Simulation summary

gamma′-U2Mo by PBEsol+D3(BJ)-ATM+SOC -> V/N 17.8 Å^3/atom
Ti2WAl2 (C2/m, #12), -1.2% equibiaxial strain in (001) by HSEsol -> V/N 15.3 Å^3/atom
AgAl4 (R-3m), -2.4% uniaxial strain along [1-100] by r²SCAN -> V/N 16.0 Å^3/atom
ScWMo4 (C2/m, #12) by r²SCAN -> V/N 16.3 Å^3/atom
BaLa2CaS5 (I4/mcm, #140) by GGA-PBEsol -> V/N 25.5 Å^3/atom
PbSb3 (R-3m) by SCAN+rVV10 -> V/N 30.0 Å^3/atom
Ti5Ni6Cu (Immm, #71) by HSE -> V/N 13.0 Å^3/atom
silver aluminum sulfide (AgAlS2) (Pna21, #33) by GGA-PBEsol -> V/N 20.7 Å^3/atom [experiment: AgAlS2 (P3m1): volume 18.14 Å³/atom (diffraction)]
Li2HgSiSSe3 (Cm, #8), Cm ordering, 67% unlike pairs by PET-OMat-S (machine-learned potential) -> V/N 23.8 Å^3/atom
Rn (P63/mmc, #194) by LDA -> V/N 54.8 Å^3/atom
C5H5NO3S (P21/c, #14), under 1.5 GPa pressure by HSE06+D3 -> V/N 9.1 Å^3/atom [experiment: C5H5NO3S (P21/c) at ambient pressure: volume 10.26 Å³/atom (298 K, diffraction)]
platinum(II,IV) oxide (Pt3O4) (Pm-3n, #223), [001] axis strained uniaxially by -1% by SevenNet-l3i5 (machine-learned potential) -> V/N 13.0 Å^3/atom